Simulation summary

crystal & symmetry & case & theory & result & observed \\
\hline
rhombohedral BaZn(CO$_3$)$_2$ & R$\bar{3}$c, no. 167 & - & r2SCAN meta-GGA & calculated smallest direct gap 4.63 eV & - \\
CuInP2Se6 & R3 & - & HSE06+D3 & calculated smallest direct gap 1.98 eV; theoretical density 5.24 g/cc & - \\
orthorhombic CsKAsP$_2$ & Fmmm, no. 69 & - & HSE06 hybrid DFT & calculated smallest direct gap 1.17 eV & - \\
NaCdPO4 & Pnma & - & r2SCAN+rVV10 & calculated smallest direct gap 3.74 eV & - \\
hexagonal AcS$_3$ & P6$_3$/m, no. 176 & - & r2SCAN meta-GGA & calculated smallest direct gap 0.93 eV & - \\
antiperovskite Rb$_3$AuO & - & - & HSE06 hybrid DFT & calculated smallest direct gap 1.14 eV; theoretical density 4.54 g/cc; formation energy with respect to competing phases 11 meV per atom & - \\
VO & Pmmn & - & HSE06 hybrid DFT & calculated smallest direct gap 3.59 eV & - \\
Zn2(Se2O4)(SeO3) & P1 & - & HSE06 hybrid DFT & calculated smallest direct gap 3.37 eV & - \\
Ag2GaTe2I & I-4m2 & - & HSE06 hybrid DFT & calculated smallest direct gap 0.82 eV; theoretical density 5.68 g/cc; formation energy with respect to competing phases 30 meV per atom & - \\
monoclinic CdIBr & C2/m, no. 12 & - & HSE06 hybrid DFT & calculated smallest direct gap 3.44 eV & - \\
monoclinic RbSbF$_4$ & P2$_1$/m, no. 11 & - & HSE06 hybrid DFT & calculated smallest direct gap 5.71 eV; theoretical density 3.73 g/cc & - \\
wolframite-type MgWO4 & P2/c & - & HSE06 hybrid DFT & calculated smallest direct gap 4.84 eV & band gap = 4.06 eV (wolframite, monoclinic) \\
cubic Ni$_5$O$_2$(OH)$_6$ & Im$\bar{3}$m, no. 229 & - & r2SCAN meta-GGA & calculated smallest direct gap 1.65 eV & - \\
tetragonal Cs$_2$PtAt$_6$ & I4/mmm, no. 139 & - & HSE06 hybrid DFT & calculated smallest direct gap 0.66 eV & - \\
RbNaB2Cl8 & R-3m & - & HSE06 hybrid DFT & calculated smallest direct gap 6.98 eV & - \\
tetragonal Na$_4$WO$_5$ & I4, no. 79 & - & r2SCAN meta-GGA & calculated smallest direct gap 4.09 eV & - \\
orthorhombic Sr$_2$CdAs$_2$ & Pmmn, no. 59 & - & HSE06 hybrid DFT & calculated smallest direct gap 1.10 eV; theoretical density 5.01 g/cc; formation energy with respect to competing phases 53 meV per atom & - \\
LiCaVO4 & Cmcm & - & r2SCAN meta-GGA & calculated smallest direct gap 4.11 eV & - \\
monoclinic CaBO$_2$(OH) & P2$_1$, no. 4 & - & HSE06 hybrid DFT & calculated smallest direct gap 6.50 eV & - \\
tetragonal Cu$_4$O(SO$_4$) & I$\bar{4}$, no. 82 & - & r2SCAN+D4 & calculated smallest direct gap 0.83 eV & - \\
orthorhombic ZnUO$_4$ & Imma, no. 74 & - & HSE06 hybrid DFT & calculated smallest direct gap 3.71 eV & - \\
LiBaF3 & Pm-3m & - & HSE06 hybrid DFT & calculated smallest direct gap 8.73 eV; theoretical density 5.24 g/cc; formation energy with respect to competing phases 18 meV per atom & optical gap = 10.08 eV (single crystal, VUV absorption edge), density = 5.2 g/cm³ \\
Ag2HgTeI2 & Imm2 & no spin & HSE06+D3 & calculated smallest direct gap 1.61 eV; theoretical density 6.51 g/cc & - \\
cubic NaTl$_2$ScCl$_6$ & Fm$\bar{3}$m, no. 225 & - & HSE06 hybrid DFT & calculated smallest direct gap 5.34 eV & - \\
NiInO3 & R3 & - & r2SCAN+U & calculated smallest direct gap 0.68 eV & - \\
tetragonal RbLiSO$_4$ & I$\bar{4}$, no. 82 & - & HSE06 hybrid DFT & calculated smallest direct gap 6.89 eV; theoretical density 2.63 g/cc; formation energy with respect to competing phases 28 meV per atom & - \\
monoclinic K$_2$SnI$_4$ & C2/m, no. 12 & - & r2SCAN meta-GGA & calculated smallest direct gap 2.30 eV & - \\
kyawthuite (BiSbO$_4$) & - & - & HSE06 hybrid DFT & calculated smallest direct gap 4.42 eV & - \\
trigonal NaBeSi$_2$P & P3m1, no. 156 & - & HSE06 hybrid DFT & calculated smallest direct gap 2.06 eV & - \\
Cs2SnGeBr6 & Cm & - & HSE06 hybrid DFT & calculated smallest direct gap 0.90 eV & Cs2SnGeBr6 (alloy, Pm-3m): band gap = 1.9 eV (diffuse reflectance) \\
MgCN2 & P63/mmc & - & HSE06 hybrid DFT & calculated smallest direct gap 5.39 eV & - \\
rhombohedral Na$_2$TiWO$_6$ & R3, no. 146 & - & HSE06 hybrid DFT & calculated smallest direct gap 5.38 eV; theoretical density 5.07 g/cc & - \\